| formula | space group | system | theory | remark | result | observed |
|---|---|---|---|---|---|---|
| Ta4AlGeC2 | P-6m2, no. 187 | - | PET-OMat-S (machine-learned potential) | - | polycrystalline shear modulus in the Voigt-Reuss-Hill approximation 107.9 GPa; Hill-averaged Young's modulus 273.4 GPa; elastic tensor component C11 308.8 GPa; elastic tensor component C12 111.7 GPa; elastic tensor component C13 150.3 GPa; elastic tensor component C33 320.7 GPa | - |
| ordered Ba0.5Sr0.5Cl2 | P4/mmm, no. 123 | - | PET-MAD-S 1.6 (machine-learned potential) | - | polycrystalline shear modulus in the Voigt-Reuss-Hill approximation 13.51 GPa; Hill-averaged Young's modulus 35.97 GPa; elastic tensor component C11 52.90 GPa; elastic tensor component C12 31.24 GPa; elastic tensor component C13 21.42 GPa; elastic tensor component C33 65.00 GPa | - |
| NbMoCSi | R3m, no. 160 | - | PET-MAD-S 1.6 (machine-learned potential) | - | polycrystalline shear modulus in the Voigt-Reuss-Hill approximation 85.61 GPa; Hill-averaged Young's modulus 227.4 GPa; elastic tensor component C11 301.7 GPa; elastic tensor component C12 144.2 GPa; elastic tensor component C13 189.2 GPa; elastic tensor component C33 357.2 GPa | - |
| MoSiC2 | P3m1, no. 156 | - | PET-OMat-S (machine-learned potential) | - | polycrystalline shear modulus in the Voigt-Reuss-Hill approximation 61.00 GPa; Hill-averaged Young's modulus 166.5 GPa; elastic tensor component C11 294.0 GPa; elastic tensor component C12 151.8 GPa; elastic tensor component C13 142.9 GPa; elastic tensor component C33 399.7 GPa | - |
| B3NPAs | P3m1 | - | PET-MAD-S 1.6 (machine-learned potential) | - | polycrystalline shear modulus in the Voigt-Reuss-Hill approximation 102.6 GPa; Hill-averaged Young's modulus 260.5 GPa; elastic tensor component C11 291.3 GPa; elastic tensor component C12 176.2 GPa; elastic tensor component C13 66.86 GPa; elastic tensor component C33 502.5 GPa | - |
| ordered In0.5Al0.5NO4 | C2, no. 5 | - | SevenNet-l3i5 (machine-learned potential) | - | polycrystalline shear modulus in the Voigt-Reuss-Hill approximation 16.72 GPa; Hill-averaged Young's modulus 43.90 GPa | - |
| In4NP3 | R3m, no. 160 | - | GGA-PBE | - | polycrystalline shear modulus in the Voigt-Reuss-Hill approximation 28.14 GPa; Hill-averaged Young's modulus 73.87 GPa; elastic tensor component C11 103.5 GPa; elastic tensor component C12 50.08 GPa; elastic tensor component C13 38.07 GPa; elastic tensor component C33 132.5 GPa | - |
| GaN | Fm-3m, no. 225 | with the lattice vectors of ScN | GGA-PBE | - | polycrystalline shear modulus in the Voigt-Reuss-Hill approximation 57.33 GPa; Hill-averaged Young's modulus 137.7 GPa; elastic tensor component C11 89.31 GPa; elastic tensor component C12 70.45 GPa; elastic tensor component C44 148.9 GPa; VRH Poisson's ratio 0.201 | unstrained GaN (P63mc): shear modulus = 118 GPa, Young's modulus = 323 GPa (single crystal, 298 K), Poisson's ratio = 0.255 (isotropic average of measured elastic constants) |
| Pd4InBi | P-6m2 | - | PET-OMat-S (machine-learned potential) | - | polycrystalline shear modulus in the Voigt-Reuss-Hill approximation 18.26 GPa; Hill-averaged Young's modulus 52.08 GPa; elastic tensor component C11 163.6 GPa; elastic tensor component C12 126.8 GPa; elastic tensor component C13 71.10 GPa; elastic tensor component C33 191.8 GPa | - |
| YInAl2N4 | C2/m, no. 12 | - | GGA-PBEsol | - | polycrystalline shear modulus in the Voigt-Reuss-Hill approximation 121.6 GPa; Hill-averaged Young's modulus 304.0 GPa; VRH Poisson's ratio 0.250; polycrystalline longitudinal elastic wave velocity v_l 7.793 km s⁻¹; polycrystalline transverse sound velocity 4.498 km s⁻¹ | - |
| wurtzite AlN | P63mc | - | MACE-MPA-0 (machine-learned potential) | - | polycrystalline shear modulus in the Voigt-Reuss-Hill approximation 107.5 GPa; Hill-averaged Young's modulus 267.8 GPa; elastic tensor component C11 360.7 GPa; elastic tensor component C12 133.0 GPa; elastic tensor component C13 90.21 GPa; elastic tensor component C33 262.5 GPa | shear modulus = 127 GPa (ceramic, hot pressed, 1% porosity), Young's modulus = 345 GPa (298 K), C11 = 410 GPa (wurtzite, 300 K), C12 = 149 GPa (wurtzite, 298 K), C13 = 99 GPa, C33 = 395 GPa (hexagonal, single crystal, 298 K) |
| Sc2PbHfO6 | Pmn2_1, no. 31 | - | MACE-MPA-0 (machine-learned potential) | - | polycrystalline shear modulus in the Voigt-Reuss-Hill approximation 65.77 GPa; Hill-averaged Young's modulus 172.2 GPa | - |
| LiGaSe2 | Ima2, no. 46 | - | GGA-PBEsol | - | polycrystalline shear modulus in the Voigt-Reuss-Hill approximation 15.38 GPa; Hill-averaged Young's modulus 40.83 GPa; ω_max(Γ) of the simulation cell 473.0 cm⁻¹; configurational energy (R3m ordering taken as zero) -37.59 meV per atom; VRH Poisson's ratio 0.328; polycrystalline longitudinal elastic wave velocity v_l 3.761 km s⁻¹ | - |
| rock-salt LaAs | Fm-3m | - | GGA-PBE | - | polycrystalline shear modulus in the Voigt-Reuss-Hill approximation 40.11 GPa; Hill-averaged Young's modulus 99.59 GPa; elastic tensor component C11 147.7 GPa; elastic tensor component C12 22.46 GPa; elastic tensor component C44 29.53 GPa | - |
| Sc2AlN3 | P-3m1, no. 164 | - | SevenNet-l3i5 (machine-learned potential) | - | polycrystalline shear modulus in the Voigt-Reuss-Hill approximation 104.3 GPa; Hill-averaged Young's modulus 267.4 GPa; elastic tensor component C11 369.9 GPa; elastic tensor component C12 144.2 GPa; elastic tensor component C13 92.89 GPa; elastic tensor component C33 436.8 GPa | - |
| Pb2CdSeTe2 | P3m1, no. 156 | at a pressure of 3 GPa | r2SCAN+D3(BJ) | - | polycrystalline shear modulus in the Voigt-Reuss-Hill approximation 24.89 GPa; Hill-averaged Young's modulus 66.34 GPa; elastic tensor component C11 95.94 GPa; elastic tensor component C12 47.71 GPa; elastic tensor component C13 55.31 GPa | - |
| ordered Sn0.125Si0.875 | P-4m2, no. 115 | - | GGA-PBEsol | - | polycrystalline shear modulus in the Voigt-Reuss-Hill approximation 52.74 GPa; Hill-averaged Young's modulus 130.9 GPa; elastic tensor component C11 161.4 GPa; elastic tensor component C12 34.72 GPa; elastic tensor component C13 57.27 GPa | - |
| rock-salt PbSe | Fm-3m | - | rSCAN | - | polycrystalline shear modulus in the Voigt-Reuss-Hill approximation 29.73 GPa; Hill-averaged Young's modulus 74.81 GPa; elastic tensor component C11 128.2 GPa; elastic tensor component C12 13.26 GPa; elastic tensor component C44 18.50 GPa; VRH Poisson's ratio 0.258 | shear modulus = 25.3 GPa (300 K, from measured sound speeds, ultrasonic pulse-echo), Young's modulus = 65.2 GPa (300 K, ultrasonic pulse-echo), C11 = 124 GPa (cubic), C12 = 19.3 GPa (rock salt, 298 K), C44 = 16 GPa (cubic), Poisson's ratio = 0.29 (rock salt, ultrasonic sound velocity) |
| ordered InSb0.25P0.75 | P-43m, no. 215 | - | PBE+D3(BJ) | - | polycrystalline shear modulus in the Voigt-Reuss-Hill approximation 26.52 GPa; Hill-averaged Young's modulus 68.84 GPa; elastic tensor component C11 79.81 GPa; elastic tensor component C12 45.20 GPa; elastic tensor component C44 35.31 GPa; VRH Poisson's ratio 0.298 | - |
| NaSnP | P6_3mc, no. 186 | - | r2SCAN+D3(BJ) | - | polycrystalline shear modulus in the Voigt-Reuss-Hill approximation 23.87 GPa; Hill-averaged Young's modulus 58.84 GPa; elastic tensor component C11 91.67 GPa; elastic tensor component C12 21.26 GPa; elastic tensor component C13 17.71 GPa | - |
| Ga3SbAs2 | P3m1, no. 156 | - | MACE-MPA-0 (machine-learned potential) | - | polycrystalline shear modulus in the Voigt-Reuss-Hill approximation 26.39 GPa; Hill-averaged Young's modulus 67.65 GPa; elastic tensor component C11 92.80 GPa; elastic tensor component C12 32.83 GPa; elastic tensor component C13 26.82 GPa; elastic tensor component C33 106.9 GPa | - |
| ordered GaAs0.5Sb0.5 | P3m1, no. 156 | - | r2SCAN+D3(BJ)-ATM | - | polycrystalline shear modulus in the Voigt-Reuss-Hill approximation 38.39 GPa; Hill-averaged Young's modulus 95.54 GPa; elastic tensor component C11 118.0 GPa; elastic tensor component C12 38.19 GPa; elastic tensor component C13 29.54 GPa; elastic tensor component C33 130.1 GPa | - |
| Sr2TiGeO6 | Fm-3m, no. 225 | - | rigid-ion Morse (force field) | - | polycrystalline shear modulus in the Voigt-Reuss-Hill approximation 102.9 GPa; Hill-averaged Young's modulus 260.1 GPa; elastic tensor component C11 269.9 GPa; elastic tensor component C12 141.0 GPa; elastic tensor component C44 140.7 GPa | - |
| NbWV2O8 | Cmm2 | - | SevenNet-0 (machine-learned potential) | doubtful: it relaxed to a cell whose proportions differ from the given one's by over 8% | polycrystalline shear modulus in the Voigt-Reuss-Hill approximation 59.55 GPa; Hill-averaged Young's modulus 162.6 GPa | - |